Q: What does r2SCAN+rVV10 give for Ba2Cu2Cd2S5 [#12] (-2% uniaxial strain along [001])?
A: The strain energy per atom is 2.183 meV per atom and the tension-positive uniaxial stress is -1.582 GPa.

Measurements on Ba3SnO (Pm-3m) find a volume of 32.34 Å³/atom (diffraction).
Task: estimate the r2SCAN+rVV10 result for antiperovskite Ba3SnO.
Answer: V/N 32.1 Å^3/atom

Task: estimate the r2SCAN result for AuPd [#141] (on the lattice of PtPd) (remark: doubtful).
Answer: average band velocity magnitude at E_F 3.919 10⁵ m/s

Q: What does Hartree-Fock+SOC give for Tl2BaSn2Te4 [#12] (+3% uniaxial strain along [010], other dimensions held)?
A: The calculated E_gap is 4.29 eV.